Computed values

Q: What does PBEsol give for Na4H3F (Pm-3m) (uniaxial strain ∥ [110]: -0.5%)?
A: The energy relative to the unstrained cell is 0.070 meV/atom and the uniaxial stress, positive in tension is -0.278 GPa.

Q: What does PBE give for ScSb (Fm-3m) (on the lattice of ScAs)?
A: The density of states within about 0.2 eV of the Fermi level is 0.179 states/eV per atom and the mean Fermi velocity is 7.926 10⁵ m/s.

Q: What does PBEsol give for Cd2Li (P6/mmm)?
A: The volume is 19.9 Å³/atom.

Task: estimate the PBEsol result for HfTiSi2 (Pmc21).
Answer: longest distance from Ti to its first shell of neighbours 2.792 Å

Q: What does PBEsol give for NbTi (Pm-3m)?
A: The volume is 16.7 Å³/atom.

Task: estimate the vdW-DF-cx result for W4TaGeSi9 (I4mm).
Answer: density of states within about 0.4 eV of the Fermi level 0.194 states/eV per atom

Q: What does PET-OMat-S+D3(BJ) (machine-learned potential) give for Li3TaO4 (lithium orthotantalate) (Pmn2_1)?
A: The volume is 11.1 Å³/atom.
In experiments on Li3TaO4 (C2/c), the volume is 9.39 Å³/atom (diffraction).

Task: estimate the r²SCAN+D3(BJ)-ATM result for rocksalt potassium fluoride (uniaxial strain ∥ [001]: -1%).
Answer: mean electron mass 0.54 m_e

Task: estimate the PBE result for TiZrHf2Ba4O12 (I4mm) (uniaxial strain ∥ [100]: -1%) (remark: doubtful).
Answer: hole mass (harmonic mean over directions) 1.250 m_e

Task: estimate the PBE result for a 2D form of VSe2 (vanadium diselenide) (in-plane strain: +2.4%, biaxial) (remark: not the ground state; doubtful).
Answer: net moment 0.28 μB/atom

Task: estimate the PBE+D3(BJ) result for ZrS2 (zirconium disulfide) (P2_1/c).
Answer: volume 19.7 Å³/atom

Q: What does PBE give for CuLiCl2 (R-3m)?
A: The mean electron mass is 0.38 m_e.